Ba2InO3Br (space group P4/nmm)
functional: r²SCAN
cell volume per atom: 20.2 Å^3/atom

KPt6AgB2 (space group P6/mmm)
functional: r²SCAN
cell volume per atom: 15.1 Å^3/atom

Sr2Cu9Al (space group Cmmm)
functional: r²SCAN
ρ: 6.68 g/cm³
energy above the lowest-energy combination of other phases: 23 meV/atom
cohesion energy: 3.61 eV atom⁻¹
DOS(EF): 0.45 per eV per atom

TaFe2B2 (space group Cmmm)
functional: r²SCAN+rVV10, with faces that a learned potential relaxed and DFT didn't
5 nm particle formation energy from slabs optimized with a machine learning potential rather than DFT: -0.147 eV atom⁻¹

Mn4Co11Ge5 (space group R-3m)
functional: r²SCAN
magnetic moment: 1.30 μB/atom

Ti2W (space group P-3m1), (01-11)-oriented surface
functional: r²SCAN
remark: on (01−11), O next to Ti, H to Ti and W
energy barrier for H2O dissociation from the molecularly adsorbed state (r²SCAN): 0.18 eV
r2SCAN saddle-point energy for H2O dissociation: -0.757 eV

Y2InS (space group P63/mmc)
functional: r²SCAN
cell volume per atom: 25.2 Å^3/atom

zinc-blende beryllium selenide
functional: r²SCAN+rVV10
ρ: 4.28 g/cm³
energy above the lowest-energy combination of other phases: -943 meV/atom
cohesion energy: 4.24 eV atom⁻¹
experiment: density 4.32 g/cm³ (zincblende, calculated (X-ray) density), cohesive energy 725 kJ/mol (heats of formation)

Zr3CTe (space group Cmcm), (010)-oriented surface
functional: r²SCAN
r²SCAN ΔE_ads(F): -2.813 eV

Ti2NbTl (space group P4/mmm)
functional: r²SCAN
ρ: 8.81 g/cm³
energy above the lowest-energy combination of other phases: -12 meV/atom
cohesion energy: 4.53 eV atom⁻¹
DOS(EF): 0.91 per eV per atom

Ba3(AsO4)2 (barium arsenate) (space group R-3m)
functional: r²SCAN+rVV10
cell volume per atom: 15.6 Å^3/atom
experiment: volume 15.63 Å³/atom (diffraction)

Hg2Cd (space group I4/mmm)
functional: r²SCAN
cell volume per atom: 23.9 Å^3/atom